[HSEsol] CdHg11Cs12Sb12Se36 [#8]: formation energy = -0.62 eV/atom
[a fit to the RPA's screening (on r²SCAN's bands)] ordered Hg0.5Zn0.5Te [#115]: reciprocal screening length = 1.15 Å⁻¹
[r²SCAN with spin-orbit coupling] Ta3Bi7O18 [#1]: spin splitting at the top of the valence band with the r2SCAN meta-GGA = 10 meV, VBM k-linear spin-splitting strength (r2SCAN+SOC) = 0.06 eV Å, Rashba contribution to the spin texture at the valence band edge (r2SCAN) = 7 %, single-axis spin fraction at the valence band edge in r²SCAN = 80 %, overall uniaxial spin fraction at the valence band maximum in r²SCAN = 80 %
[DFT-r2SCAN] long-period superstructure ε-SnCu3: G-modulus = 46 GPa, Young's modulus E = 123 GPa; vs expt.: SnCu3 (Pmmn): shear modulus = 41.69 GPa (293 K, from Young's modulus and Poisson's ratio measured in compression), Young's modulus = 108.3 GPa (293 K, static compression test)
[DFT-r2SCAN] Ho5AsS4 (010) surface [#71]: work function φ = 2.39 eV
[G0W0@r²SCAN (with r²SCAN's spin-orbit coupling added)] GaMgAgTe3 [#20]: minimum vertical band gap from one-shot GW with spin-orbit coupling = 1.77 eV, smallest vertical gap minus band gap by single-shot GW including spin-orbit effects = 0.00 eV
[r²SCAN+rVV10] Sr2SiS4 [P21/m]: G-modulus = 21 GPa, Young's modulus E = 54 GPa
[DFT-r2SCAN] BiLa3Te2 [#65]: B0 = 56 GPa
[DFT-r2SCAN] ZrFe3Si2 [C2/m]: energy cost of the most favourable interchange of two atoms of different species = 2.01 eV
[r²SCAN+rVV10] Zn4TeSe3 [P-43m]: B0 = 63 GPa
[DFT-r2SCAN] TaFe2B2 [Pmc21]: G-modulus = 164 GPa, Young's modulus E = 403 GPa
[DFT-HSE06] potassium tetraperoxotantalate(V) [#121]: total magnetic moment per atom = 0.00 Bohr magnetons per atom
[r²SCAN+rVV10] MoNb3Se8 [#160]: total magnetic moment per atom = 0.00 Bohr magnetons per atom
[r²SCAN+U] pyrochlore Ru2Lu2O7: calculated minimum vertical gap between the valence and conduction bands = 1.69 eV
[DFT-r2SCAN] GaBeIr2 [#225], point defect Co_{i} (remark: with one Be atom pushed out of its site): single-atom cobalt binding energy in the host = -4.35 eV, ΔV_rel(Co_i) = 16.3 Å³
[DFT-HSE06] HgInSbTe [R3m]: calculated band-gap energy = 0.20 eV